* Ti4N3 (Cmmm): r²SCAN+D3(BJ) volume 10.6 A^3/atom
* CuAuF6 (R-3): LDA (remark: doubtful: it relaxed to a cell whose proportions differ from the given one's by over 8%) volume 11.7 A^3/atom
* W3N2 (R-3m): r2SCAN volume 11.3 A^3/atom
* CaSnO3 (Pnma): HSE06 computed min. direct gap 4.294 eV
* MoNb2Ti (F-43m): PBEsol DOS near E_F (about ±0.2 eV) 1.470 states/eV per atom, average v_F 4.511 10⁵ m/s, arithmetic mean of the Voigt and Reuss shear moduli 34.67 GPa, Hill-averaged Young's modulus 97.90 GPa, c11 265.3 GPa, c12 145.2 GPa
* AlGa4As3Sb2 (R3m), ε_biax = +2.4% in the (10-10) plane, all other strains zero: r2SCAN (remark: without LO-TO splitting) ω_max(Γ) 344 cm^-1
* Sc4ZnC2S (P-6m2): r2SCAN volume 16.5 A^3/atom
* hexagonal Sb2Te (P-3m1), under biaxial strain of +1.5% in the (10-10) plane: r²SCAN+D3(BJ) volume 32.3 A^3/atom
* RuCs2Br2Cl4 (I4/mmm): LDA total magnetic moment per atom 0.22 Bohr magnetons per atom
* SrLaO4 (Cm): PBEsol softest optical mode frequency at q = 0 (negative if unstable) 99.89 cm^-1
* palladinite (palladium(II) oxide): SCAN+rVV10 volume 12.3 A^3/atom; vs lab value: volume = 12.23 Å³/atom (diffraction)
* Si2GeSn (Cm): rMS-RPBEl ΔE_f 0.33 eV/atom
* CGa4Cl6O (R3m): SevenNet-0+D3(BJ) (machine-learned potential) ΔE_f -0.84 eV/atom
* Hf3BN2 (Immm), ε_biax = -2.25% in the (001) plane, all other strains zero: WC DOS near E_F (about ±0.2 eV) 0.242 states/eV per atom
* RhIr3 (P4/mmm): BEEF-vdW volume 14.5 A^3/atom
* Sr2CaMg6Sb6 (P-31m): HSE06 (remark: doubtful: it includes the strain energy of another functional's geometry) CaMg2Sb2–SrMg2Sb2 mixing energy (P-3m1 endmembers as reference) 3.248 meV atom⁻¹
* SnHf2 (Cmmm), under biaxial strain of -1% in the (100) plane: PBEsol volume 20.8 A^3/atom
* YZr2Al (P4/mmm): r2SCAN (remark: without LO-TO splitting) ω_max(Γ) 234 cm^-1
* Fe2RuCuSr2Si4 (C222): PBEsol (remark: doubtful) total magnetic moment per atom 0.04 Bohr magnetons per atom
* Li2Sr2PBi (P-6m2): PBEsol direction-averaged hole mass m_h (harmonic mean) 0.212 m_e, arithmetic mean of the Voigt and Reuss shear moduli 29.72 GPa, Hill-averaged Young's modulus 70.84 GPa, c11 85.89 GPa, c12 21.03 GPa
* ScAlN2 (R3m): r2SCAN softest optical mode frequency at q = 0 (negative if unstable) 173.2 cm^-1, average lattice thermal conductivity at room temperature 80.89 W/m-K, lattice contribution to the thermal conductivity normal to the c axis at room temperature 94.16 W/m-K, c-axis component of the lattice thermal conductivity tensor at room temperature 54.35 W/m-K, directionally averaged lattice thermal conductivity at room temperature without isotope scattering 80.95 W/m-K
* Ba4O3 (P-43m): PBEsol compression modulus 35 GPa
* InAuPtLa (R3m): SevenNet-l3i5 (machine-learned potential) c44 22.30 GPa, Hill-averaged Poisson ratio 0.367, speed of sound (longitudinal, polycrystalline) 2.981 km s⁻¹, polycrystalline transverse sound velocity 1.366 km s⁻¹, Debye temperature from elastic constants 159.6 K
* Ni2NbSi2 (I4/mmm): mBEEF ΔE_f -0.56 eV/atom